Calculated properties

ordered Mg$_{0.5}$Cd$_{0.5}$GaAlO$_{4}$ in Imm2, [100] axis strained uniaxially by +2% by r2SCAN meta-GGA -> a-axis length 5.975 Å, b-axis lattice constant 5.983 Å, length of lattice vector c 8.288 Å, crystal density 5.136 g/cm3, mean NN distance 1.954 Å, distance from oxygen to the closest atom in its first coordination shell 1.895 Å
rhombohedral GeTe, (11-20) in-plane biaxial strain of +1.6% by GGA-PBEsol -> a-axis length 4.206 Å, length of lattice vector c 10.65 Å, crystal density 6.185 g/cm3, mean NN distance 2.828 Å, distance from germanium to the closest atom in its first coordination shell 2.828 Å, largest Ge–ligand distance in the first coordination shell 3.211 Å [measured: unstrained GeTe (R3m): density 6.2 g/cm³; unstrained GeTe (rhombohedrally distorted NaCl type, R3m): a = 4.19, c = 10.6 Å]
LaNi$_{2}$VO$_{7}$ in Pmmn by PBE+U -> a-axis length 5.334 Å, b-axis lattice constant 10.69 Å, length of lattice vector c 5.157 Å
CdSnSb2 in P3m1 by GGA-PBEsol -> a-axis length 4.598 Å, length of lattice vector c 7.469 Å, crystal density 5.764 g/cm3, mean NN distance 2.780 Å, distance from cadmium to the closest atom in its first coordination shell 2.723 Å, largest Cd–ligand distance in the first coordination shell 2.887 Å
ordered W$_{0.75}$Mo$_{0.25}$Te$_{2}$ in Pmm2 by PBE+D3(BJ) -> a-axis length 3.498 Å, b-axis lattice constant 13.72 Å, length of lattice vector c 6.061 Å, crystal density 9.524 g/cm3, mean NN distance 2.721 Å
FePdAs$_{2}$Se$_{2}$ in P2$_{1}$, under 5 GPa by GGA-PBEsol -> a-axis length 5.783 Å, b-axis lattice constant 5.780 Å, length of lattice vector c 5.800 Å, crystal density 8.051 g/cm3, mean NN distance 2.330 Å, distance from iron to the closest atom in its first coordination shell 2.277 Å
Sc3In2AlN6 in P3m1, +0.75% biaxial strain in the (0001) plane by GGA-PBEsol -> a-axis length 3.187 Å, length of lattice vector c 15.42 Å, crystal density 5.822 g/cm3, mean NN distance 2.226 Å, distance from nitrogen to the closest atom in its first coordination shell 2.136 Å, largest N–ligand distance in the first coordination shell 2.328 Å
Cd$_{3}$Se$_{2}$Te in P3m1 by GGA-PBEsol -> a-axis length 4.401 Å, length of lattice vector c 21.59 Å, crystal density 5.712 g/cm3, mean NN distance 2.665 Å
ordered Sn$_{0.5}$Si$_{0.5}$O$_{2}$ in C2, (100) in-plane biaxial strain of -1.5% by GGA-PBE -> a-axis length 9.212 Å, b-axis lattice constant 5.192 Å, length of lattice vector c 9.040 Å, crystal density 3.241 g/cm3, mean NN distance 1.767 Å, distance from oxygen to the closest atom in its first coordination shell 1.627 Å
InGaAl4N6 in Cm by GGA-PBE -> a-axis length 16.76 Å, b-axis lattice constant 3.204 Å, length of lattice vector c 5.202 Å, crystal density 4.475 g/cm3, mean NN distance 1.925 Å, ∠(a, c) of the conventional cell 90.20 degrees
LiInOTe in Pmm2, (001) in-plane biaxial strain of +1.6% by DFT-LDA -> a-axis length 3.767 Å, b-axis lattice constant 4.127 Å, length of lattice vector c 5.122 Å, crystal density 5.535 g/cm3, mean NN distance 2.258 Å, distance from oxygen to the closest atom in its first coordination shell 2.110 Å
Ni$_{6}$MnO$_{8}$ in R-3m, (0001) in-plane biaxial strain of +0.5% by GGA-PBE -> a-axis length 5.953 Å, length of lattice vector c 14.27 Å, crystal density 6.087 g/cm3, mean NN distance 2.010 Å, distance from nickel to the closest atom in its first coordination shell 2.084 Å, largest Ni–ligand distance in the first coordination shell 2.098 Å
hexagonal GaS, (0001) in-plane biaxial strain of -2.25% by PBE+D3(BJ) -> a-axis length 3.506 Å, length of lattice vector c 15.58 Å, crystal density 4.077 g/cm3, mean NN distance 2.318 Å, distance from sulfur to the closest atom in its first coordination shell 2.318 Å, largest S–ligand distance in the first coordination shell 2.318 Å [measured: unstrained GaS (2H hexagonal (beta), P63/mmc): a = 3.587, c = 15.504 Å (X-ray diffraction); unstrained GaS (hexagonal (lamellar), P63/mmc): density 3.86 g/cm³]
BeS2 in Cccm, +3% biaxial strain in the (001) plane by GGA-PBEsol -> a-axis length 5.550 Å, b-axis lattice constant 7.711 Å, length of lattice vector c 5.992 Å, crystal density 1.895 g/cm3, mean NN distance 2.104 Å, distance from sulfur to the closest atom in its first coordination shell 2.104 Å
IrMn in P4/mmm, -3% uniaxial strain along [110] by DFT-LDA -> a-axis length 2.584 Å, length of lattice vector c 3.616 Å, crystal density 17.02 g/cm3, mean NN distance 2.543 Å, distance from manganese to the closest atom in its first coordination shell 2.543 Å, largest Mn–ligand distance in the first coordination shell 2.597 Å [measured: unstrained IrMn (P4/mmm): a = 2.726, c = 3.643 Å (diffraction)]
BaPbZr$_{2}$O$_{6}$ in Amm2 by GGA-PBE -> a-axis length 8.395 Å, b-axis lattice constant 5.938 Å, length of lattice vector c 6.015 Å, crystal density 6.901 g/cm3, mean NN distance 2.174 Å